{"formula": "rhombohedral AgCrSeTe", "sg": "R3m", "case": "-3% biaxial strain in the (0001) plane", "xc": "r²SCAN", "calculated band gap [eV]": 0.00}
{"formula": "monoclinic RbGeBrI2", "sg": "Cm", "case": "+1.2% uniaxial strain along [001]", "xc": "PET-OMat-S (machine-learned potential)", "energy relative to the unstrained cell [meV/atom]": 0.189, "uniaxial stress, positive in tension [GPa]": 0.124}
{"formula": "antiperovskite Sc3InN", "xc": "LDA", "bulk modulus [GPa]": 124}
{"formula": "NaCl-type LaTe", "xc": "PW91+SOC", "density of states within about 0.2 eV of the Fermi level [states/eV per atom]": 0.743, "mean Fermi velocity [10⁵ m/s]": 5.926}
{"formula": "orthorhombic V2H", "sg": "C222", "xc": "r²SCAN", "density of states within about 0.2 eV of the Fermi level [states/eV per atom]": 0.641, "mean Fermi velocity [10⁵ m/s]": 3.515}
{"formula": "WMoRu6", "sg": "P-6m2", "case": "-1.5% uniaxial strain along [1-100]", "xc": "GGA-PBE", "mean transverse strain [%]": 0.397}
{"formula": "tetragonal YSc2InN4", "sg": "I4/mmm", "xc": "mBJ", "hole mass (harmonic mean over directions) [m_e]": 0.612}
{"formula": "tetragonal Ge2ZrTiO6", "sg": "I4mm", "xc": "r²SCAN", "volume [Å³ per atom]": 13.4}
{"formula": "alpha-BiFeO3", "case": "+0.5% biaxial strain in the (0001) plane", "xc": "MACE-MPA-0 (machine-learned potential)", "volume [Å³ per atom]": 13.2, "experiment": "unstrained BiFeO3 (R3c): volume = 12.36 Å³/atom (296 K, diffraction)"}
{"formula": "monoclinic Bi3SbSe3Te3", "sg": "Cm", "case": "+2% biaxial strain in the (001) plane", "xc": "LDA", "remark": "doubtful: the gap is so narrow that the bands may be crossed or inverted", "calculated band gap [eV]": 0.04}
{"formula": "orthorhombic Sn2S3Se", "sg": "Ima2", "case": "+0.5% biaxial strain in the (001) plane", "xc": "HSE06@PBE", "calculated band gap [eV]": 1.49}
{"formula": "antiperovskite Fe3PdN", "case": "+2.4% biaxial strain in the (001) plane", "xc": "BLYP", "volume [Å³ per atom]": 12.4}
{"formula": "tetragonal HfZr2TiO8", "sg": "P-4m2", "case": "at 8 GPa", "xc": "GGA-PBEsol", "change in volume [%]": -3.737}
{"formula": "CoNiGe", "sg": "P3m1", "xc": "GGA-PBEsol", "density of states within about 0.2 eV of the Fermi level [states/eV per atom]": 0.780, "spin polarisation near the Fermi level [%]": -10.23, "largest spin moment on one atom [μB]": 0.159}
{"formula": "cubic InB3P4", "sg": "P-43m", "xc": "WC", "remark": "without LO-TO splitting", "highest zone-center phonon frequency [cm⁻¹]": 647}
{"formula": "RbPbF3", "sg": "Pm-3m", "case": "at 2 GPa", "xc": "GGA-PBE", "calculated band gap [eV]": 2.86}